Computed values

Ni2RhLa2 in Immm; GGA-PBEsol; calculated band gap 0.00 eV
Zn3Cu2Nb in P4/mmm; GGA-PBEsol; E_form -0.10 eV/atom
rock-salt CaO in Fm-3m, +2% biaxial strain in the (110) plane; PET-OMat-S+D3(BJ) (machine-learned potential); lowest Γ-point phonon frequency excluding acoustic modes (imaginary reported as negative) 230.0 cm-1
CrB-type NbB in Cmcm, +1.6% biaxial strain in the (001) plane; GGA-PBEsol; average DOS within approximately ±0.2 eV of the Fermi level 0.250 states/eV per atom; average Fermi velocity 5.841 10⁵ m/s; strain energy 10.25 meV atom⁻¹; mean in-plane stress (negative in compression) 8.847 GPa
ordered Sc0.75In0.25N in Pmmm, +2.4% equibiaxial strain in (010), other strain components zero; r2SCAN meta-GGA; calculated direct band gap 1.092 eV
NaAgN2O6 in R-3; GGA-PBEsol (remark: doubtful); CBM effective mass 2.06 m0
defect chalcopyrite Ga2MnS4, biaxial ε∥ = -3%, (001) plane; r2SCAN meta-GGA; mean atomic volume 21.2 A^3/atom; vs experimental value: unstrained Ga2MnS4 (C2/c): volume = 20.77 Å³/atom (diffraction)
In2Al2AsBi3 in P-4m2; r2SCAN meta-GGA; E_form -0.11 eV/atom
Al2BaS4 in I422; TASK (remark: doubtful); CBM effective mass 0.69 m0
ordered Mg0.75Cd0.25O in P-43m; r2SCAN meta-GGA; mean atomic volume 12.9 A^3/atom
Y2AlSi3 in Imm2; optB88-vdW; average DOS within approximately ±0.2 eV of the Fermi level 0.384 states/eV per atom
Ir2Rh in I4/mmm; r2SCAN meta-GGA; ρ(300 K) 5.6 μΩ-cm
HfCaGeO5 in C2/c, biaxial ε∥ = +3%, (001) plane; r2SCAN meta-GGA; lowest Γ-point phonon frequency excluding acoustic modes (imaginary reported as negative) 51.43 cm-1; average electronic part of the relative permittivity 3.509; n_avg (long-wavelength limit, mean over directions) 1.873
Na2S in Pnma; r2SCAN meta-GGA; mean atomic volume 21.1 A^3/atom; vs experimental value: Na2S (Fm-3m): volume = 23.39 Å³/atom (diffraction)
WMo3Se8 in P-6m2, +0.75% uniaxial strain along [11-20]; HSE06+D3(BJ); calculated band gap 1.11 eV
SnCa2Se2S in Imm2, biaxial ε∥ = +1.5%, (001) plane; GGA-PBEsol; lowest Γ-point phonon frequency excluding acoustic modes (imaginary reported as negative) 49.91 cm-1; average electronic part of the relative permittivity 10.06; n_avg (long-wavelength limit, mean over directions) 3.172
IrLi2Sb in F-43m; HSE06 hybrid DFT; lowest Γ-point phonon frequency excluding acoustic modes (imaginary reported as negative) 145.3 cm-1
InCa2SbO6 in C2/m, +1.6% equibiaxial strain in (100), other strain components zero; optPBE-vdW; strain energy 6.466 meV atom⁻¹; mean in-plane stress (negative in compression) 5.058 GPa
AlMn in P4/mmm, under an applied pressure of 5 GPa; r2SCAN meta-GGA (remark: doubtful); mean atomic volume 13.2 A^3/atom
ordered Mg0.5Cd0.5O in R3m, +3.6% equibiaxial strain in (0001), other strain components zero; r2SCAN meta-GGA; strain energy 24.16 meV atom⁻¹; mean in-plane stress (negative in compression) 7.396 GPa
Li4HF3 in Pm-3m, +0.75% [110]/[001] shear strain; TM; strain energy 0.064 meV atom⁻¹; stress in shear 0.459 GPa
KCsH2I4 in I422, under an applied pressure of 0.5 GPa; GGA-PBEsol (remark: without LO-TO splitting); highest Γ-point phonon frequency 921 cm-1
GaPt5P in P4/mmm, -4.5% [110] uniaxial strain, lateral dimensions fixed; r2SCAN meta-GGA; average DOS within approximately ±0.2 eV of the Fermi level 0.173 states/eV per atom; strain energy 46.45 meV atom⁻¹; tension-positive uniaxial stress -23.86 GPa
W3Zn2CdMg6 in Fmmm; r2SCAN meta-GGA; lowest Γ-point phonon frequency excluding acoustic modes (imaginary reported as negative) 26.91 cm-1
NiRh3 in P-6m2; r2SCAN meta-GGA (remark: not the ground state; doubtful); ρ(300 K) 13.7 μΩ-cm
PtTeBr2 in P21/m, with the lattice vectors of PtTeCl2; GW (G0W0@PBE); calculated band gap 1.65 eV
AgZnSrBa in F-43m; PET-OMat-S (machine-learned potential); bulk elastic modulus 24 GPa
InHgPdBa in R3m; HSE06 hybrid DFT; mean atomic volume 29.3 A^3/atom
KHBrI in P1; PBE0; calculated band gap 5.48 eV
Ge5C in I-4m2; r2SCAN meta-GGA; average DOS within approximately ±0.2 eV of the Fermi level 0.062 states/eV per atom
GaCd2CuSe4 in I-4; GGA-PBEsol; mean atomic volume 24.6 A^3/atom
ordered W0.8Mo0.2 in Fmmm, +0.8% axial strain in the [010] direction; HSE06 hybrid DFT; average DOS within approximately ±0.2 eV of the Fermi level 0.351 states/eV per atom; strain energy 1.145 meV atom⁻¹; tension-positive uniaxial stress 2.901 GPa